With r2SCAN+rVV10, we obtain for ClGeI2 (C2/m, No. 12) a V/N of 39 Å³/atom. With r²SCAN, we obtain for CaCuSb (Immm) (no spin) a V/N of 24 Å³/atom. Experiment gives CaCuSb (P63/mmc) a volume of 23.29 Å³/atom (diffraction). Calculations on BiLi2Na (P-3m1, No. 164) with r2SCAN+rVV10 yield a V/N of 24 Å³/atom. Calculations on Sr2Ni2GeN (Immm) with r2SCAN+rVV10 yield a V/N of 19 Å³/atom. Calculations on LaMgI5 (Cmcm) with r2SCAN+rVV10 yield a V/N of 38 Å³/atom. Calculations on SbV2 (I4/mmm, No. 139) with r²SCAN yield a V/N of 18 Å³/atom. With r²SCAN, we obtain for YNiSi (Pnma) a V/N of 17 Å³/atom. Calculations on BiGa2P (P-4m2, No. 115) with r2SCAN+rVV10 yield a V/N of 25 Å³/atom. With r2SCAN+U+rVV10, we obtain for AlO3V (R-3, No. 148) a V/N of 9 Å³/atom. Calculations on Ge3SiO8 (P3221) with HSE yield a V/N of 14 Å³/atom. Calculations on dipotassium trimolybdate (K2Mo3O10) (C2/c, No. 15) with HSE yield a V/N of 17 Å³/atom. When it is measured, the volume is 16.02 Å³/atom (diffraction). Calculations on AuLa (Pnma, No. 62) with r²SCAN yield a V/N of 28 Å³/atom. Calculations on LiGa3As2Te2 (P-4m2) with r²SCAN yield a V/N of 26 Å³/atom. Calculations on Cl6MoNaRb2 (Fm-3m, No. 225) with r2SCAN+U+rVV10 yield a V/N of 27 Å³/atom. With r²SCAN, we obtain for perovskite GdO3Ti a V/N of 12 Å³/atom. With r²SCAN, we obtain for Cu9Au5 (R-3m) a V/N of 14 Å³/atom. Calculations on Ru2Sn3 (I-42m, No. 121) with r²SCAN yield a V/N of 23 Å³/atom. In the lab, Ru2Sn3 (P-4c2) shows a volume of 18.88 Å³/atom (diffraction). Calculations on CaCuAs2O7 (P21/c) with r²SCAN yield a V/N of 13 Å³/atom. Experimentally, CaCuAs2O7 (P21/c) has a volume of 12.97 Å³/atom (diffraction). With r²SCAN, we obtain for L12 vanadium trialuminide a V/N of 15 Å³/atom. With r²SCAN, we obtain for AlO4Ru (P21/c, No. 14) a V/N of 10 Å³/atom. Calculations on BiSe3Y (Pnma, No. 62) with HSE06+D3 yield a V/N of 28 Å³/atom. Calculations on ScTiAs (P4/nmm) with r²SCAN yield a V/N of 18 Å³/atom. Calculations on CReTa (P4/nmm, No. 129) with r²SCAN yield a V/N of 12 Å³/atom. With r²SCAN, we obtain for Fe2Ge2Pr (I4/mmm, No. 139) a V/N of 18 Å³/atom. In experiments on Fe2Ge2Pr (I4/mmm), the volume is 17.34 Å³/atom (diffraction). Calculations on lithium cadmium vanadate (LiCdVO4) (Cmcm, No. 63) with r2SCAN+U yield a V/N of 12 Å³/atom. With r²SCAN, we obtain for Y3Mg2Cd (P-3m1) a V/N of 27 Å³/atom. With r²SCAN, we obtain for Ge3Nb5 (I4/mcm, No. 140) a V/N of 17 Å³/atom. With r²SCAN, we obtain for Co5U (R-3m, No. 166) a V/N of 13 Å³/atom. Experiment gives it a volume of 13.32 Å³/atom (diffraction). With HSE, we obtain for Cu3FeS4 (P3m1, No. 156) a V/N of 18 Å³/atom. With r2SCAN+rVV10, we obtain for BaBiSe3 (P212121) a V/N of 30 Å³/atom. As measured, it has a volume of 30.14 Å³/atom (diffraction). With HSE06+D3, we obtain for LaWN3 (R3c) a V/N of 12 Å³/atom. With r²SCAN, we obtain for AgNi2Y2 (Cmmm, No. 65) a V/N of 20 Å³/atom.